AlGeNi (space group F-43m), external pressure of 16 GPa | PET-OMAD-S (machine-learned potential) (remark: without LO-TO splitting) | highest zone-center phonon frequency: 355 cm-1
Cd3STe3Zn (space group R3m), -3% (11-20) biaxial strain | DFT (PBEsol) (remark: without LO-TO splitting) | highest zone-center phonon frequency: 279 cm-1
MgO4Zn3 (space group R-3m) | DFT (PBEsol) (remark: without LO-TO splitting) | highest zone-center phonon frequency: 577 cm-1
tetragonal zircon BiVO4 (space group I41/amd), +3% uniaxial strain along [001] | DFT (PBEsol) (remark: without LO-TO splitting) | highest zone-center phonon frequency: 855 cm-1; vs expt.: unstrained BiVO4 (I41/amd): highest zone-centre phonon 858 cm⁻¹ (Raman)
O9PbTi4 (space group C2), fixed PbGe4O9 cell | MACE-MPA-0 (machine-learned potential) (remark: without LO-TO splitting) | highest zone-center phonon frequency: 836 cm-1
FeIr2Mg3 (space group P4/mmm) | hybrid DFT (HSE06) (remark: not the ground state; without LO-TO splitting) | highest zone-center phonon frequency: 380 cm-1
Pd3W (space group I4/mmm), external pressure of 2.5 GPa | hybrid DFT (HSE06) (remark: without LO-TO splitting) | highest zone-center phonon frequency: 237 cm-1
V2Tl (space group I4/mmm) | DFT (PBEsol) (remark: without LO-TO splitting) | highest zone-center phonon frequency: 299 cm-1
A15 W, -1.5% (001) biaxial strain | GFN1-xTB (tight binding) (remark: without LO-TO splitting) | highest zone-center phonon frequency: 429 cm-1
AsPd5Zn (space group P4/mmm), fixed MgPd5As cell | DFT (PBEsol) (remark: without LO-TO splitting) | highest zone-center phonon frequency: 235 cm-1
Nb5Ru (space group P4/mmm) | DFT (PBEsol) (remark: without LO-TO splitting) | highest zone-center phonon frequency: 251 cm-1
Sr2GeO4 (space group P21/m), at 6 GPa | r2SCAN+D3(BJ)-ATM (remark: without LO-TO splitting) | highest zone-center phonon frequency: 785 cm-1
AsLi2Rb (space group R-3m) | MACE-MPA-0 (machine-learned potential) (remark: without LO-TO splitting) | highest zone-center phonon frequency: 405 cm-1
GaNbZn2 (space group P4/mmm), ε_[100] = -0.75%, uniaxial | hybrid DFT (HSE06) (remark: without LO-TO splitting) | highest zone-center phonon frequency: 252 cm-1
IrRbTe2 (space group P63/mmc) | MACE-MPA-0+D3(BJ) (machine-learned potential) (remark: without LO-TO splitting) | highest zone-center phonon frequency: 176 cm-1
AlAs7BiGa7 (space group R3m) | PET-MAD-S 1.6+D3(BJ) (machine-learned potential) (remark: without LO-TO splitting) | highest zone-center phonon frequency: 379 cm-1